First-principles data

crystal  space group  system  method  result  measured
GdCd3  P63/mmc  -  r²SCAN  volumetric mass density 8.68 g/cm^3; formation energy ΔE_cp relative to the most competing phases -8 meV per atom; energy of cohesion 2.11 eV/atom; density of states at the Fermi level 0.45 per eV per atom  -
Ho-Ni-Ir compound Ho₂Ni₃Ir  #166  (112̄0) surface plane  RPBE  ΔE_CO* (RPBE) -2.32 eV  -
lanthanum nickel manganese oxide  #14  -  r²SCAN+U  magnetic moment per atom 0.5 μB/atom  saturation moment per atom 0.425 μB (B-site ordered monoclinic double perovskite, ceramic, 10 K, SQUID-VSM magnetometry)
Co₂₀Ga₃B₆ (cobalt gallium boride)  #225  (111) surface plane  r²SCAN  γ_surf 2.0 J/m2  -
Cd₂Zn₂Te₃Se  #5  interstitial copper  r²SCAN+rVV10  relaxation volume of one Cu interstitial 12.4 Å3; change in total magnetization of the cell upon insertion of one Cu atom 0.00 μB  -
Ag₄TeS₅  #2  -  r²SCAN+rVV10  magnetic moment per atom 0.0 μB/atom  -
Ca₄Ta₆O₁₉ (calcium tantalum oxide)  #197  -  HSE  ΔE_f -3.0 eV/atom  -
silicon monotelluride  #62  -  r²SCAN+D4  shear modulus of elasticity 13 GPa; E 33 GPa  -